{"compound": "La2Cr2O3S2", "space_group": "I4/mmm, tetragonal", "method": "r2SCAN meta-GGA", "remark": "not the ground state", "calculated energy gap [eV]": 0.00}
{"compound": "SrAuLiSi2", "space_group": "I-4m2, tetragonal", "method": "HSE06 hybrid DFT", "calculated energy gap [eV]": 0.00}
{"compound": "Ag2Rh5", "space_group": "I4/mmm", "system": "+3% uniaxial strain along [001]", "method": "GGA-PBEsol", "calculated energy gap [eV]": 0.00}
{"compound": "La3Y3InGa2Ge3", "space_group": "C2, monoclinic", "system": "ε_biax = +3% in the (001) plane", "method": "HISS", "calculated energy gap [eV]": 0.00}
{"compound": "VFe4AlSi2", "space_group": "R-3m, rhombohedral", "system": "ε_biax = -1.5% in the (10-10) plane", "method": "HISS", "calculated energy gap [eV]": 1.71}
{"compound": "VNi5", "space_group": "C2/m, monoclinic", "method": "DFT-LDA", "calculated energy gap [eV]": 0.00}
{"compound": "TeSeO6", "space_group": "R-3, rhombohedral", "system": "(1+1) SL", "method": "HSEsol", "calculated energy gap [eV]": 2.48}
{"compound": "Rb2ZrBr6", "space_group": "Fm-3m, cubic", "method": "r²SCANh", "calculated energy gap [eV]": 3.77}
{"compound": "K2PdO2", "space_group": "Immm, orthorhombic", "method": "DD-PBE0", "calculated energy gap [eV]": 4.00}
{"compound": "corundum-type In2O3", "space_group": "R-3c", "method": "DD-RSH-CAM+SOC", "calculated energy gap [eV]": 3.80, "expt.": "band gap 3.0 eV (corundum type, approximate)"}
{"compound": "2H-WS2", "space_group": "P63/mmc", "system": "+2% biaxial strain in the (0001) plane", "method": "vdW-DF3-opt1", "calculated energy gap [eV]": 0.82, "expt.": "WS2 (layered van der Waals crystal, P63/mmc): band gap 1.4 eV (300 K, ionic liquid-gated ambipolar transistor transfer curves)"}
{"compound": "Hf3Se", "space_group": "Cmcm", "system": "on the lattice of Ti3Se", "method": "DFT-LDA", "calculated energy gap [eV]": 0.00}
{"compound": "Nb5Cr", "space_group": "Cmmm, orthorhombic", "method": "HSE12+SOC", "calculated energy gap [eV]": 0.00}
{"compound": "Ag4Au2TaNbS8", "space_group": "P-4m2, tetragonal", "method": "RS-DDH", "calculated energy gap [eV]": 2.62}
{"compound": "InTe", "space_group": "Pnnm", "method": "HSE06 hybrid DFT", "calculated energy gap [eV]": 0.00, "expt.": "InTe (tetragonal TlSe-type, I4/mcm): band gap 0.4 eV (77 K, scanning tunnelling spectroscopy)"}
{"compound": "K2CaPbBr6", "space_group": "R3, rhombohedral", "method": "r2SCAN meta-GGA", "calculated energy gap [eV]": 4.36}
{"compound": "KNO2", "space_group": "Cm", "method": "DD-PBE0", "calculated energy gap [eV]": 7.75}
{"compound": "Cd2Hg2ZnSe5", "space_group": "Cm, monoclinic", "system": "ε_biax = -0.75% in the (001) plane", "method": "LC-ωPBE", "calculated energy gap [eV]": 5.36}
{"compound": "B3P2Sb", "space_group": "P-4m2, tetragonal", "method": "DFT-LDA", "remark": "doubtful: the gap is so narrow that the bands may be crossed or inverted", "calculated energy gap [eV]": 0.13}
{"compound": "AlInSiS", "space_group": "Cc, monoclinic", "method": "HSE06 hybrid DFT", "calculated energy gap [eV]": 1.95}
{"compound": "ThSi2-type YSi2", "space_group": "I41/amd", "system": "+3% uniaxial strain along [100], other dimensions held", "method": "r2SCAN meta-GGA", "calculated energy gap [eV]": 0.00, "expt.": "unstrained YSi2 (phase not stated): band gap 0 eV (metallic, no gap)"}
{"compound": "RbBiCl3F", "space_group": "Cm, monoclinic", "method": "SCAN0", "calculated energy gap [eV]": 5.30}
{"compound": "ScInZr2N4", "space_group": "Cmmm, orthorhombic", "method": "HSE06 hybrid DFT", "calculated energy gap [eV]": 0.00}
{"compound": "α-GeTe", "system": "under an applied pressure of 0.5 GPa", "method": "HSE06 hybrid DFT", "calculated energy gap [eV]": 0.72, "expt.": "GeTe (R3m) at ambient pressure: optical gap 0.8 eV (crystalline, approximate absorption edge, probably Burstein-shifted above the true gap)"}